- beta-silicon nitride: PET-OMat-S (machine-learned potential) energy of formation -1.16 eV per atom [lab value: formation enthalpy = -828 kJ/mol (powder, 298.15 K, fluorine combustion calorimetry)]
- VMoS2Te2 (P-6m2): DFT (LDA) energy of formation -0.63 eV per atom
- rhombohedral silver bismuth selenide: DFT-PBEsol energy of formation -0.25 eV per atom [lab value: AgBiSe2 (P-3m1): formation enthalpy = -94.1 kJ/mol (298 K, EMF)]
- Ga4P2AsSb (Pmm2, #25): DFT-PBE energy of formation -0.30 eV per atom
- Ba2SrV2O8 (R3m, #160): PBE+U energy of formation -3.03 eV per atom
- MgCdZn2O4 (Pm, #6): DFT-r2SCAN energy of formation -1.83 eV per atom
- GeSe (Ibam): SCAN (remark: doubtful: it includes the strain energy of another functional's geometry) energy of formation -0.09 eV per atom [lab value: GeSe (Pnma): formation enthalpy = -50.3 kJ/mol (298.15 K)]
- Hg3SeTe2 (C222_1, #20): PET-OMat-S (machine-learned potential) energy of formation -0.17 eV per atom
- CuSnSb2 (R3m, #160): PET-OMat-S (machine-learned potential) energy of formation 0.10 eV per atom
- Ti2NbVN4 (C2/m): DFT-PBE (remark: doubtful: it includes the strain energy of another functional's geometry) energy of formation -1.37 eV per atom
- W4S4Se3Te (Pm, #6): rev-vdW-DF2 energy of formation -0.69 eV per atom
- In2GaAlAs4 (Cm, #8): revPBE (remark: doubtful: it includes the strain energy of another functional's geometry) energy of formation -0.32 eV per atom